DFT (PBEsol) predicts that Zn2CdMgO4 in P3m1 (-0.75% biaxial strain in the (0001) plane) has an elastic strain energy of 0.874 meV per atom and a mean biaxial stress (tension positive) of -1.282 GPa. rev-vdW-DF2 gives PbCdZnO3 in P4mm (at 6 GPa) a computed E_g of 0.0 eV. DFT (PBE) predicts that Fe4NaSb12 in Im-3 (+4.5% biaxial strain in the (001) plane, other dimensions held) has an average DOS within approximately ±0.4 eV of the Fermi level of 0.699 states/eV per atom, a spin polarisation of the electronic states near the Fermi level of -63.66 %, a largest atomic spin magnetic moment of 0.962 Bohr magnetons, an elastic strain energy of 51.01 meV per atom and a mean biaxial stress (tension positive) of 7.051 GPa. As measured, unstrained Fe4NaSb12 (filled skutterudite, Im-3) has an ordered moment of 0.6 μB (powder, for Fe, 2 K, neutron diffraction). PET-OMat-S (machine-learned potential) predicts that Cu2PdSn in F-43m (remark: without LO-TO splitting) has a highest phonon wavenumber at q = 0 (without LO–TO splitting) of 174 1/cm. DFT (PBEsol) predicts that NiPt3GeSi3 in Pm has an average DOS within approximately ±0.2 eV of the Fermi level of 0.280 states/eV per atom. r2SCAN meta-GGA predicts that Mn3Cu3O8 in R-3m has a magnetic moment per atom of 0.8 μ_B/atom. optB88-vdW gives ReSSe in P63mc (remark: without LO-TO splitting) a highest phonon wavenumber at q = 0 (without LO–TO splitting) of 349 1/cm. PET-OMAD-S (machine-learned potential) predicts that GeSi9C2 in Cm (-1.5% biaxial strain in the (010) plane) has a mean atomic volume of 16 A^3/atom. SevenNet-l3i5 (machine-learned potential) gives VFe2Al in Fm-3m (+2% biaxial strain in the (110) plane) a mean atomic volume of 12 A^3/atom. DFT (PBE) gives gallium in Cmce (-1% uniaxial strain along [010]) an average DOS within approximately ±0.2 eV of the Fermi level of 0.226 states/eV per atom and a ⟨v_F⟩ of 7.759 10⁵ m/s. DFT-LDA gives zinc telluride a computed E_g of 0.8 eV. In the lab, ZnTe (F-43m) shows a band gap of 2.3 eV (zincblende). PET-MAD-S 1.6 (machine-learned potential) predicts that SnMg2GeN4 in Pc (+1% uniaxial strain along [001]) has a mean atomic volume of 13 A^3/atom. DFT (PBE) gives Mg2GeSiN4 in Pc (+1.5% uniaxial strain along [010]) a d_max from Mg to its first coordination shell of 2.130 angstrom and a ⟨ε_⊥⟩ of -0.383 %. GFN1-xTB (tight binding) predicts that CoPtNi2Si4 in P21/m (+1.6% biaxial strain in the (001) plane) (remark: doubtful: it relaxed to a cell whose proportions differ from the given one's by over 8%) has a mean atomic volume of 14 A^3/atom. DFT (PBEsol) gives ZrMoCSn in Pmm2 a formation energy per atom of 0.7 eV atom⁻¹. DFT (PBE) predicts that Al2Sc2YN5 in R3m (remark: doubtful: the gap is so narrow that the bands may be inverted) has a hole effective mass (harmonic mean over directions) of 0.435 m₀. DFT (PBE) predicts that hcp aluminum in P63/mmc has a bulk modulus K of 76 GPa. Experimentally, Al (Fm-3m) has a bulk modulus of 70 GPa (typical value). DFT (PBEsol) predicts that Mo3IrCuAl3 in P3m1 (+2% biaxial strain in the (0001) plane) has a lattice constant a of 4.329 angstrom, a unit-cell edge length c of 7.820 angstrom, a crystallographic density D_x of 8.171 g cm⁻³, a mean distance to the closest neighbouring atom of 2.578 angstrom, a distance from aluminum to the closest atom in its first coordination shell of 2.473 angstrom and a d_max from Al to its first coordination shell of 3.173 angstrom. DFT-LDA predicts that GeSi2 in Cm (+1.5% uniaxial strain along [001], other dimensions held) has a computed E_g of 0.4 eV. DFT (PBE) predicts that ScYN2 in P3m1 has a lattice constant a of 3.335 angstrom, a unit-cell edge length c of 16.32 angstrom, a crystallographic density D_x of 5.131 g cm⁻³, a mean distance to the closest neighbouring atom of 2.343 angstrom, a distance from nitrogen to the closest atom in its first coordination shell of 2.310 angstrom and a d_max from N to its first coordination shell of 2.406 angstrom. PBE+U gives titanium orthosilicate in Cc a mean atomic volume of 20 A^3/atom. rigid-ion Morse (force field) predicts that barium titanium oxide in C2221 (remark: doubtful) has a mean atomic volume of 13 A^3/atom. Experimentally, BaTiO3 (R3m) has a volume of 12.84 Å³/atom (diffraction). DFT (PBE) gives WTaS4 in P-6m2 (+2% biaxial strain in the (0001) plane, other dimensions held) a computed E_g of 0.0 eV. DFT (PBE) gives palladium disulfide in I41/amd a computed E_g of 0.0 eV. Experimentally, PdS2 (Pbca) has a band gap of 0.7 eV. PET-OMAD-S (machine-learned potential) gives Sc4InGaN6 in Pm a mean atomic volume of 11 A^3/atom. DFT (PBE) predicts that GeAs2S2Te2 in I-4m2 has a formation energy per atom of 0.1 eV atom⁻¹. DFT (PBEsol) predicts that AuNi in C2/m (-1% biaxial strain in the (100) plane) has a magnetic moment per atom of 0.2 μ_B/atom. DFT (PBEsol) gives ZrGeSi2O8 in P2/m an electron effective mass m* of 0.68 m₀. PET-MAD-S 1.6 (machine-learned potential) predicts that Pb9Si7 in Cm has a formation energy per atom of 0.4 eV atom⁻¹. DFT (PBE) gives NiPtAs in P4/nmm a mean atomic volume of 15 A^3/atom. r2SCAN meta-GGA gives GaInCu2O4 in P2/m an electron effective mass m* of 0.48 m₀. DFT (PBEsol) gives a nanosheet of Ta2PdS4Se2 (+1% biaxial strain in its plane) an average DOS within approximately ±0.2 eV of the Fermi level of 0.135 states/eV per atom.